Cd4S3Te (R3m) by Stillinger-Weber (force field) -> atomic volume 26.9 Å^3/atom
Hg1 Pt1 (P4/mmm) by r2SCAN -> atomic volume 17.6 Å^3/atom; vs measured: volume 16.88 Å³/atom (diffraction)